We ran r²SCAN+U on Ni3IrO5 (Pmn21) and found that its volume is 9.7 Å³/atom.
We ran r²SCAN on orthorhombic-I HfO2 (Pbca) and found that its volume is 11.1 Å³/atom. Experiment gives it a volume of 11.04 Å³/atom (diffraction).
We ran r²SCAN on tetragonal WCuO3 (P-4) and found that its volume is 13.5 Å³/atom.
When tetragonal MnKSb (P4/nmm) is calculated with r²SCAN+rVV10, the volume is 28.9 Å³/atom. When it is measured, the volume is 29.00 Å³/atom (diffraction).
When orthorhombic PtO3H2 (P212121) is calculated with r²SCAN, the volume is 8.4 Å³/atom.
When monoclinic Fe2O3·5H2O (C2) is calculated with r²SCAN+U+rVV10, the volume is 8.8 Å³/atom.
We ran r²SCAN+rVV10 on monoclinic Ge2Bi5 (P2/m) and found that its volume is 31.9 Å³/atom.
We ran r²SCAN on orthorhombic Mn2Si3O8 (P2221) and found that its volume is 13.6 Å³/atom.
We ran r²SCAN on Ba2SrGe2 (Pnma) and found that its volume is 35.4 Å³/atom.
We ran r²SCAN+rVV10 on monoclinic B2O3 (Cc) and found that its volume is 14.4 Å³/atom. As measured, B2O3 (P3121) has a volume of 9.05 Å³/atom (diffraction).
We ran r²SCAN on tetragonal CuMn3Ba2As3Te (P4/nmm) and found that its volume is 24.2 Å³/atom.
We ran r²SCAN on orthorhombic CuAgCaCl4 (Pnma) and found that its volume is 25.0 Å³/atom.
When cubic GaScLi2 (Fm-3m) is calculated with r²SCAN, the volume is 15.8 Å³/atom.
When SrB2O3(OH)2 (P21/c) is calculated with r²SCAN+rVV10, the volume is 8.7 Å³/atom.
We ran r²SCAN on Ba2MoN2 (P63/m) and found that its volume is 23.2 Å³/atom.
When tetragonal In2O (P4/nmm) is calculated with r²SCAN, the volume is 21.1 Å³/atom.
When tetragonal AlHf6P2 (I4/mmm) is calculated with r²SCAN+rVV10, the volume is 20.1 Å³/atom.
When triclinic BiTe2 (P1) (spin-paired calculation) is calculated with r²SCAN+rVV10, the volume is 37.4 Å³/atom.
We ran r²SCAN on LaFe2Ge2 (I4/mmm) and found that its volume is 18.3 Å³/atom.
When rhombohedral ScB3O6 (R3) is calculated with r²SCAN, the volume is 7.9 Å³/atom.
We ran r²SCAN on monoclinic RuGaO3 (P21/c) and found that its volume is 10.0 Å³/atom.
We ran r²SCAN+rVV10 on triclinic Mo3IrTe5 (P-1) and found that its volume is 24.8 Å³/atom.
When tetragonal OsTi2Sr2KO9 (P4mm) is calculated with r²SCAN+U, the volume is 12.0 Å³/atom.
When tetragonal RuZr4 (I4/m) is calculated with r²SCAN, the volume is 20.7 Å³/atom.
When rhombohedral VTaTi2N6 (R3) is calculated with r²SCAN, the volume is 10.6 Å³/atom.
We ran r²SCAN on rhombohedral Ga2Mn9Ti6Si (R-3m) and found that its volume is 14.2 Å³/atom.
We ran r²SCAN on SrMo2O6 (Fm-3m) and found that its volume is 12.9 Å³/atom.
We ran r²SCAN+rVV10 on tetragonal NiSe (P4/nmm) and found that its volume is 17.8 Å³/atom. Experiment gives NiSe (P63/mmc) a volume of 15.51 Å³/atom (diffraction).
When monoclinic Mn3Se2S (Cc) is calculated with r²SCAN+rVV10, the volume is 23.3 Å³/atom.
We ran r²SCAN on orthorhombic Sc2Ba2Se5 (Ima2) and found that its volume is 31.2 Å³/atom.
We ran r²SCAN on tetragonal CuRuFeMnTi2 (P4/mmm) and found that its volume is 13.8 Å³/atom.
We ran MS2 on orthorhombic Cu2Y (Imma) and found that its volume is 17.4 Å³/atom. Measurements on it find a volume of 18.07 Å³/atom (diffraction).